CCl4 [C2/c] by r²SCAN+D3(BJ) → theoretical density 2.047 g/cc, mean nearest-neighbor separation 1.772 Å, a 10.29 Å, cell parameter along the b axis 5.343 Å, c-axis lattice parameter 10.38 Å, β (conventional cell) 119.1 deg
niobium iridium silicide NbIrSi [Pnma] by r²SCAN+SOC → E_f -0.92 eV per atom
Co3P2O8 [Cmce] by PET-OMat-S (machine-learned potential) → B_0 134 GPa [expt.: Co3P2O8 (farringtonite-type monoclinic, P21/c): bulk modulus = 75 GPa (300 K, high-pressure powder XRD)]
lanthanum iron zinc oxide La2FeZnO6 [R-3] by DFT-HSE06 (remark: doubtful: the run may have ended in a false, metastable or unconverged electronic or spin state) → calculated band gap E_g 2.09 eV
Hf3S5Te [P3m1], (0001) biaxial strain, ε = +3.6% by HSE06+D3(BJ) → calculated band gap E_g 0.36 eV
Mn2Fe3Zn3 [Pmmm] by DFT-r2SCAN → theoretical density 7.619 g/cc, mean nearest-neighbor separation 2.582 Å, a 3.563 Å, cell parameter along the b axis 3.736 Å, c-axis lattice parameter 7.754 Å, average Zn-site bond length (12 nearest neighbors) 2.638 Å
K [Im-3m] by DFT-r2SCAN → elastic stiffness coefficient c44 2.68 GPa, Poisson's ratio (Voigt–Reuss–Hill average) 0.333 [expt.: C44 = 1.88 GPa (cubic, single crystal, 295 K), Poisson's ratio = 0.35 (bcc)]
cesium zinc phosphide CsZnP [P-6m2] by r²SCAN+D3(BJ)+SOC (remark: doubtful) → directionally averaged hole effective mass (harmonic mean) 0.262 m_e